{"formula": "zincblende SnC", "case": "(1 1 0) surface plane, 5.3 Å film, hydrogen-capped", "xc": "PBE+D3", "remark": "doubtful: it includes the strain energy of another functional's geometry", "surface energy relative to the bulk and H2 molecules [J/m²]": -0.118}
{"formula": "BaPd2As2", "sg": "P4/mmm", "case": "Sb substituting for As, 12.5% Sb", "xc": "r2SCAN", "density of states within about 0.4 eV of the Fermi level [states/eV per atom]": 0.490}
{"formula": "Mg4H2O5", "sg": "P-3m1", "case": "neutral O vacancy (site 2 of 3), 44-atom cell", "xc": "PBE+D3(BJ)", "mean outward shift of the defect site's first shell of neighbours [Å]": -0.951, "largest shift of a host atom [Å]": 0.951}
{"formula": "monoclinic NaScSi2O6", "sg": "C2/c, no. 15", "case": "(0 0 1) surface plane, 5.1 Å film", "xc": "PBEsol", "surface energy [J/m²]": 1.35}
{"formula": "2H-WTe2", "case": "two-dimensional crystal, 2 layers", "xc": "rev-vdW-DF2", "computed band gap [eV]": 1.05, "observed": "WTe2 (1T' monolayer, Pmn21): band gap = 0.06 eV (monolayer, film, ARPES)"}
{"formula": "monoclinic ordered ScTa0.5Nb0.5Ru2Si2", "sg": "Pm, no. 6", "xc": "RPBE", "density of states within about 0.4 eV of the Fermi level [states/eV per atom]": 0.550}
{"formula": "Y2ScGaN4", "sg": "R3m", "xc": "PBEsol", "lattice constant a [Å]": 3.287, "lattice constant c [Å]": 31.43, "density [g/cm³]": 5.901, "mean distance to the nearest neighbour [Å]": 2.285, "shortest distance between two atoms [Å]": 2.209}
{"formula": "cubic CoAl3", "sg": "Pm-3m, no. 221", "xc": "r2SCAN", "computed band gap [eV]": 0.00}
{"formula": "orthorhombic MoReS2Te2", "sg": "Imm2, no. 44", "case": "(1 1 0) surface plane, 10.0 Å film", "xc": "PET-OMAD-S (machine-learned potential)", "surface energy [J/m²]": 0.59}
{"formula": "3R-NbS2", "sg": "R3m", "case": "sheet, 1 layer", "xc": "r²SCAN+D3(BJ)", "work function [eV]": 6.21}
{"formula": "3C-GaP", "case": "(1 1 0) surface plane, 11.7 Å film", "xc": "PBEsol", "electron affinity [eV]": 4.07, "observed": "electron affinity = 3.74 eV ((110) face, photoemission ionisation energy less the band gap)"}
{"formula": "Zr2TaC2N", "sg": "I4/mmm", "case": "(001) surface, 13.7 Å film", "xc": "PBEsol", "work function [eV]": 3.11}
{"formula": "rhombohedral K4ZnAsP", "sg": "R3m, no. 160", "xc": "MACE-MPA-0 (machine-learned potential)", "elastic Debye temperature [K]": 189.9}
{"formula": "ordered W0.5Mo0.5Te2", "case": "neutral Mo on the W site in a sheet, under +0.8% of biaxial strain in its plane, 36-atom cell", "xc": "LDA", "ionization energy [eV]": 5.17}
{"formula": "Al4P2AsSb", "sg": "Cm", "case": "(010) surface, 6.1 Å film", "xc": "PBE+D3(BJ)", "electron affinity [eV]": 4.90}
{"formula": "cubic AuLi3", "sg": "Fm-3m, no. 225", "case": "Ag atom occupying an Au lattice site, 1 in 8", "xc": "PBE", "substitution energy [eV]": 1.01}